Computed values

At the PET-OMat-S (machine-learned potential) level, Sc3CoZn2 [#123] shows a volume of 17.6 Å3/atom.
According to PET-MAD-S 1.6 (machine-learned potential), TaNi2B4 [#71] (at 3 GPa) has a volume of 8.4 Å3/atom.
At the GW (G₀W₀@r2SCAN) level, Hg2GeSe4 [I-42m] shows a calculated smallest valence-to-conduction band gap at the same k-point of 1.452 eV and a median of the optical transition energies of 4.691 eV. As measured, Hg2GeSe4 (low-temperature tetragonal, I-4) has a band gap of 1.17 eV.
According to WC, CsCl-type NiHf (remark: doubtful: it includes the strain energy of another functional's geometry) has an enthalpy of formation of -0.44 eV per atom. Measurements on NiHf (Cmcm) find a formation enthalpy of -96.7 kJ/mol (by direct synthesis calorimetry).
At the GGA-PBEsol level, SrTlO6I [#149] shows an effective mass of electrons of 0.42 mₑ.
According to PET-OMat-S (machine-learned potential), Ni3Sb [#139] has a single-crystal elastic constant C44 of 60.54 GPa, a polycrystalline Poisson's ratio ν (Hill average) of 0.377, a polycrystalline longitudinal sound velocity of 4.829 km/s, a polycrystalline transverse sound velocity of 2.147 km/s and a Debye temperature from elastic constants of 307.7 K.
According to HSE, CaPdO3 [P63/mmc] has a calculated smallest valence-to-conduction band gap at the same k-point of 3.468 eV and a hole eff. mass (directional harmonic avg.) of 2.098 mₑ.
At the PET-OMat-S (machine-learned potential) level, CrFe2Pd [#225] (remark: not the ground state) shows a single-crystal elastic constant C11 of 73.32 GPa, a single-crystal elastic constant C12 of 189.5 GPa and a single-crystal elastic constant C44 of 58.68 GPa.
According to AM05, CuNb2Sb3 [#115] has an average DOS within approximately ±0.2 eV of the Fermi level of 0.592 states/eV per atom.
According to GGA-PBEsol, RbErS2 [#166] (+2% uniaxial strain along [1-100]) has a unit-cell edge length c of 22.48 Å, a crystallographic density D_x of 4.979 g/cm³, a ⟨d_NN⟩ of 2.867 Å, a smallest first-neighbour distance of rubidium of 3.284 Å, a largest Rb–ligand distance in the first coordination shell of 3.294 Å and an average lateral strain of -0.624 %. Experiment gives unstrained RbErS2 (R-3m) a = 4.026, c = 22.802 Å (293 K, diffraction).
According to r²SCAN, C40 TaSi2 [P6422] (-1.5% biaxial strain in the (0001) plane) has a unit-cell edge length a of 4.711 Å, a unit-cell edge length c of 6.591 Å, a crystallographic density D_x of 9.324 g/cm³, a ⟨d_NN⟩ of 2.568 Å, a smallest first-neighbour distance of tantalum of 2.601 Å and a largest Ta–ligand distance in the first coordination shell of 2.784 Å. As measured, unstrained TaSi2 (CrSi2 type, P6222) has a = 4.773, c = 6.552 Å. As measured, unstrained TaSi2 (P6222) has a density of 9.1 g/cm³ (ceramic, 298 K).
At the HSE06+D3 level, S [#14] (at 3 GPa) shows a calculated smallest valence-to-conduction band gap at the same k-point of 3.116 eV.
At the LDA level, BI3 [#176] shows a calculated bandgap of 2.35 eV.
According to MACE-MPA-0 (machine-learned potential), Zr6GeBi2 [P-62c] has a B_0 of 105 GPa.
At the r²SCAN level, AlGaS3 [#25] shows a calculated smallest valence-to-conduction band gap at the same k-point of 2.243 eV.
According to GW (G₀W₀@r2SCAN), K2CdTiO4 [#82] (+2.25% shear strain between [001] and [110]) has a calculated smallest valence-to-conduction band gap at the same k-point of 5.102 eV.
At the HSE level, wurtzite MgS [P63mc] (started as wurtzite) (remark: doubtful: it includes the strain energy of another functional's geometry) shows a total energy with respect to the P3m1 structure of -6.98 meV/atom.
According to GGA-PBEsol, Co6PtPd [#225] has a crystallographic density D_x of 11.68 g/cm³, a ⟨d_NN⟩ of 2.544 Å, a unit-cell edge length a of 7.196 Å and a mean distance between the cobalt site and the 12 closest atoms of 2.544 Å.
At the SevenNet-l3i5+D3(BJ) (machine-learned potential) level, Cu2ZnGeS2Te2 [C2] shows a volume of 22.3 Å3/atom.
At the BEEF-vdW level, W2Mo2S5Te3 [#156] (-2.4% uniaxial strain along [11-20]) shows a volume of 21.4 Å3/atom.
According to GGA-PBEsol, Sc2CoAlGe [#12] has an average DOS within approximately ±0.2 eV of the Fermi level of 0.708 states/eV per atom.
At the r²SCAN level, RhNi3Cu4 [#139] (at 5 GPa) shows a total magnetic moment per atom of 0.26 μB/atom.
At the GGA-PBEsol level, SiO2 [#14] (-2.25% biaxial strain in the (100) plane) shows an effective mass of electrons of 0.56 mₑ. When SiO2 (amorphous) is measured, the electron mass is 0.5 m_e (film, tunnelling effective mass, thermally grown thin oxide, Fowler-Nordheim tunnelling).
According to BEEF-vdW, ZrHfSnS6 [P3m1] has a single-crystal elastic constant C13 of 5.14 GPa, a single-crystal elastic constant C33 of 19.96 GPa, a single-crystal elastic constant C44 of 3.89 GPa and a polycrystalline Poisson's ratio ν (Hill average) of 0.240.
According to MS-PBEl, VRh3 [#221] (-0.8% biaxial strain in the (001) plane) has a volume of 13.3 Å3/atom. Measurements on unstrained VRh3 (Pm-3m) find a volume of 13.55 Å³/atom (diffraction).
According to PBEsol+DMFT, Mn2AgSnS4 [#82] has a largest local d moment surviving at long times in the paramagnet of 4.372 Bohr magnetons and a largest instantaneous d-shell magnetic moment of 4.428 Bohr magnetons.
According to r²SCAN, Ti2Rh2GaAl [#187] has a volume of 14.6 Å3/atom.
At the HSE06+D3 level, Hf2SnSSe5 [#156] (+2% biaxial strain in the (0001) plane, other dimensions held) shows an effective mass of electrons of 0.46 mₑ.
At the vdW-DF level, BaCu2Bi4 [#65] (+1.6% biaxial strain in the (010) plane) shows an average DOS within approximately ±0.2 eV of the Fermi level of 0.501 states/eV per atom.
At the PET-OMAD-S+D3(BJ) (machine-learned potential) level, Sb4S2Se3Te [#6] shows an enthalpy of formation of -0.22 eV per atom.
According to GGA-PBEsol, Ti3Mo3CN2 [#157] has a calculated bandgap of 0.00 eV.
According to optB88-vdW, Co3Pd2Pt3 [#156] has an average DOS within approximately ±0.2 eV of the Fermi level of 1.052 states/eV per atom, a spin polarization P close to the Fermi level of -60.36 % and a largest local spin magnetic moment μ_spin of 1.910 Bohr magnetons.